Simulation summary

Pd12SnBi3 (001) (P4/mmm, No. 123)
functional: r2SCAN
surface energy: 1.01 J/m²

TlGa15N16 (Im-3m, No. 229)
functional: r2SCANh
formation energy: -0.06 eV per atom

Cu3ZnNi4V16O48 (C2, No. 5)
functional: HSE06
remark: the magnetic order is undecided
net magnetic moment: 0.15 μB per atom

Sc5SiTe5 (C2/m, No. 12)
functional: r2SCAN+rVV10
bulk modulus: 60 GPa

Ti7RuS24 (P1)
functional: r2SCAN+rVV10
volume: 18.8 Å³ per atom

BiAlO3 (Pcca, No. 54)
functional: HSE06
computed band gap: 3.50 eV

CuSiO3 (Pmma)
functional: r2SCAN
computed band gap: 2.01 eV
lab value: CuSiO3 (dehydrated dioptase, R-3): band gap = 3.52 eV (powder, 300 K, UV-VIS reflectance)

Sr2Au3Si (Cm, No. 8)
functional: r2SCAN
net magnetic moment: 0.00 μB per atom

Ca2In2O5 (100) (Pnma, No. 62)
functional: r2SCAN
surface energy: 1.37 J/m²

Ga7BN8 (Cm, No. 8)
functional: G0W0 from r2SCAN
computed band gap by G0W0: 3.73 eV

B2 ZrCo (Pm-3m, No. 221)
functional: r2SCAN
density: 7.54 g/cm³
cohesive energy: 5.51 eV/atom
states at Fermi level: 0.52 per eV per atom
lab value: density = 7.7 g/cm³

rhombohedral As2Te3
functional: HSE06+D3
formation energy: 0.00 eV per atom
lab value: As2Te3 (C2/m): formation enthalpy = -9 kcal/mol (298 K)